HSE run on beta-ruthenium tetraphosphide [P-1, no. 2] finished: onset of strong absorption (10 per μm) = 2.486 eV, reflectance at 589 nm = 38.61 %, refractive index at 589 nm = 4.282, extinction coefficient at 589 nm = 0.015, refractive index at 193 nm = 2.525, extinction coefficient at 193 nm = 3.014
r²SCAN run on barium metavanadate (BaV2O6) [P21/c, no. 14], (010) facet, 7.9 Å thick film finished: surface energy = 0.67 J/m²
HLE17 run on InGaS3 [Cmc21, no. 36], freestanding sheet, number of layers: 1 finished: electron effective mass = 0.44 electron masses
DD-r2SCANH run on Li3HTeO4 [P21/m, no. 11], V_O^0 (next to 1 H), 36-atom supercell finished: calculated widest gap near the Fermi level = 6.351 eV, calculated gap between filled and empty levels = 6.351 eV
r2SCAN+rVV10 run on MgTi5 [P-6m2, no. 187], (11-20) facet, 5.8 Å thick film (remark: doubtful: it includes the strain energy of another functional's geometry) finished: surface energy = 1.92 J/m²
r²SCAN run on Ga9Al6P3As10Te2 [P1, no. 1], two dopants in close proximity finished: lattice constant a = 6.990 Å, lattice constant b = 9.882 Å, lattice constant c = 10.73 Å
PET-OMat-S (machine-learned potential) run on SrRhNiGa2 [I-4m2, no. 119], (100) facet, 6.2 Å thick film finished: surface energy = 1.03 J/m²
HISS run on Sc3RhCo2Ge3 [Amm2, no. 38], (010) facet, 5.5 Å thick film finished: work function = 3.42 eV
SevenNet-l3i5 (machine-learned potential) run on Ca2GeP2 [Cmc21, no. 36], Ca_Ge^0, 30-site supercell, all Δμ = 0 relative to the elemental phases finished: formation energy = -0.71 eV
r²SCAN run on Nb7Rh6 [R-3m], (10-11) surface, 8.9 Å film finished: calculated band gap = 0.00 eV
r²SCAN run on LaAuSn [P63mc, no. 186], (11-20) facet, 4.8 Å thick film finished: electron affinity = 3.51 eV
GGA-PBEsol run on LaAuGe [P63/mmc, no. 194] finished: volume = 23.2 Å³ per atom; vs expt.: LaAuGe (P63mc): volume 23.45 Å³/atom (diffraction)